At the r²SCAN level, Er6Ni2Ga in Immm, No. 71 (remark: 4f levels left out) shows a computed band gap of 0.00 eV. At the DD-r²SCANH level, DyYO3 in C2, No. 5 (remark: 4f levels left out) shows a computed band gap of 6.73 eV. According to optB86b-vdW, ScAlCO in P6_3mc, No. 186 has a computed band gap of 1.23 eV. According to DD-RSH-CAM with spin-orbit coupling, monoclinic barium orthotitanate has a computed band gap of 7.24 eV. According to optB86b-vdW, Sb2Se in P-3m1, No. 164 has a computed band gap of 0.00 eV. According to HSE, CdMoO2(PO4) in P2_1/c, No. 14 has a computed band gap of 2.78 eV. According to HSE, Mg2HgZnS4 in I-42m, No. 121 has a computed band gap of 2.83 eV. At the r²SCAN+rVV10 level, Sc2RhIn in Fm-3m shows a computed band gap of 0.00 eV. At the r²SCANh level, AlTi2O5 in Cmc21 shows a computed band gap of 1.05 eV. According to DD-RSH-CAM with spin-orbit coupling, BaAs2 in Pc, No. 7 has a computed band gap of 0.85 eV. According to DD-r²SCANH with spin-orbit coupling, bismuth vanadate (BiVO4) in Pbcn, No. 60 has a computed band gap of 3.92 eV. At the GGA-PBEsol level, HfTa2N in P4/nmm shows a computed band gap of 0.00 eV. According to HSE, Y2BeO4 in Pnma, No. 62 has a computed band gap of 5.76 eV. According to HSE, potassium hexachloroniobate(V) (KNbCl6) in C2/c, No. 15 has a computed band gap of 3.23 eV. At the HSE level, Cu2ZnSiTe2S2 in P1, No. 1 shows a computed band gap of 2.05 eV. At the DD-r²SCANH with spin-orbit coupling level, ordered Mg0.5Zn0.5S in P-4m2, No. 115 shows a computed band gap of 4.66 eV. According to HSE, palladium sulfate (PdSO4) in C2/c, No. 15 has a computed band gap of 3.14 eV. According to r²SCAN, ScTi2N3 in Immm, No. 71 has a computed band gap of 0.00 eV. At the r²SCANh level, Y3In2Ga3O12 in Ia-3d shows a computed band gap of 4.43 eV. In the lab, Y3In2Ga3O12 (Ia-3d) shows a band gap of 4.96 eV (powder, Cr3+-doped phosphor host). According to r²SCAN+rVV10, Ba3As2P in P-62m has a computed band gap of 0.61 eV. At the r²SCAN level, Pb5V3O12 in P6_3/m, No. 176 shows a computed band gap of 0.07 eV. At the an optimally tuned hybrid with spin-orbit coupling level, β-lutetium pyrosilicate shows a computed band gap of 8.04 eV. In experiments on it, the optical gap is 7.15 eV (10 K, exciton peak in synchrotron VUV luminescence excitation). According to r²SCANh, gallium monoxide (GaO) in Imm2, No. 44 has a computed band gap of 2.82 eV. At the r²SCANh level, Bi2TiO5 in Cmc21 shows a computed band gap of 3.87 eV.